[PET-OMat-S (machine-learned potential)] ZnMg₂O₃ (space group P3̄m1), -1% biaxial strain in the (0001) plane (remark: without LO-TO splitting): highest zone-center phonon = 607 cm-1
[DFT (PBEsol)] titania-B, -1.5% biaxial strain in the (001) plane: volume = 12 Å³/atom [experiment: unstrained TiO2 (P42/mnm): volume = 10.40 Å³/atom (diffraction)]
[SevenNet-l3i5 (machine-learned potential)] EuSiN₂ (space group P3m1) (remark: without LO-TO splitting): highest zone-center phonon = 926 cm-1
[HSE06@PBE] SiPCl (space group P1), +1.6% uniaxial strain along [001]: computed smallest direct gap = 1.472 eV
[HSE06 hybrid DFT] Ag2LiScCl6 (space group Fm-3m), at 6 GPa: computed smallest direct gap = 3.157 eV
[r2SCAN+D3(BJ)] SnMgO₂ (space group P2₁/m): formation energy = -2.0 eV/atom
[DFT (PBE)] ordered In₀.₇₅Ga₀.₂₅Te (space group I422), +4.5% biaxial strain in the (001) plane, other dimensions held: hole mass (harmonic mean over directions) = 0.464 m_e, energy relative to the unstrained cell = 14.38 meV/atom, mean in-plane stress, positive in tension = 1.589 GPa
[DFT (PBEsol)] griceite (lithium fluoride), -0.8% uniaxial strain along [001]: static dielectric constant = 9 [experiment: unstrained LiF (cubic, Fm-3m): static permittivity = 9]
[PET-OMat-S (machine-learned potential)] NbMoCN (space group P4/mmm) (remark: without LO-TO splitting): highest zone-center phonon = 499 cm-1
[GW (G0W0@PBE)] ordered ZnS₀.₅Te₀.₅ (space group P4̄m2), -2% biaxial strain in the (001) plane: computed smallest direct gap = 1.520 eV
[PET-OMAD-S (machine-learned potential)] GeSe (germanium monoselenide) (space group P6₃/mmc) (remark: doubtful: it includes the strain energy of another functional's geometry): formation energy = -0.2 eV/atom [experiment: GeSe (Pnma): formation enthalpy = -50.3 kJ/mol, or -0.261 eV/atom (298.15 K, fluorine combustion calorimetry)]
[PW91] alpha-tungsten(VI) oxide (space group P4/nmm), +0.75% uniaxial strain along [001]: lowest optical phonon at the zone centre (negative if imaginary) = -135.5 cm⁻¹